Calculated properties

rigid-ion Morse (force field) run on GeSi3O8 (space group C2), +1.6% biaxial strain in the (001) plane finished: volume per atom = 15.2 Å3/atom
DFT (PBE) run on Sr2Co5Cd5 (space group P-6m2) finished: volume per atom = 20.3 Å3/atom
SevenNet-0 (machine-learned potential) run on BeCdO2 (space group P3m1) finished: volume per atom = 11.4 Å3/atom
PET-OMat-S (machine-learned potential) run on AuCrTe2 (space group P-3m1) finished: volume per atom = 23.7 Å3/atom
r2SCAN meta-GGA run on RuCu4 (space group R-3m) finished: volume per atom = 12.1 Å3/atom
PBE+U run on Zn2CrNi3O8 (space group R-3m) finished: volume per atom = 10.5 Å3/atom
DFT (PBEsol) run on Te2V2O9 (space group Fdd2) finished: volume per atom = 12.8 Å3/atom; vs measured: volume 13.21 Å³/atom (diffraction)
r2SCAN meta-GGA run on Al4AsSb3 (space group Cmmm), at 4 GPa finished: volume per atom = 19.8 Å3/atom
CHGNet 0.3.0 (machine-learned potential) run on ordered PtGe0.5Si0.5 (space group P21/m) (remark: doubtful: it relaxed to a cell whose proportions differ from the given one's by over 8%) finished: volume per atom = 16.7 Å3/atom
DFT (PBE) run on ordered Ba0.5Sr0.5Cd2As2 (space group P-3m1) finished: volume per atom = 27.4 Å3/atom
DFT (PBE) run on V9GaGe2 (space group Pmmm) finished: volume per atom = 13.6 Å3/atom
DFT (PBE) run on Ag3Bi2 (space group P-3m1) finished: volume per atom = 25.0 Å3/atom
AM05 run on Pb2InNbO6 (space group Amm2) finished: volume per atom = 14.5 Å3/atom
r2SCAN meta-GGA run on L10 NiFe (space group P4/mmm), +1% [001] uniaxial strain finished: volume per atom = 11.2 Å3/atom; vs measured: unstrained NiFe (P4/mmm): volume 11.49 Å³/atom (diffraction)
PET-OMat-S (machine-learned potential) run on In6AlN2As5 (space group Cm) finished: volume per atom = 24.2 Å3/atom
vdW-DF-cx run on In2AlN3 (space group P-3m1) finished: volume per atom = 11.4 Å3/atom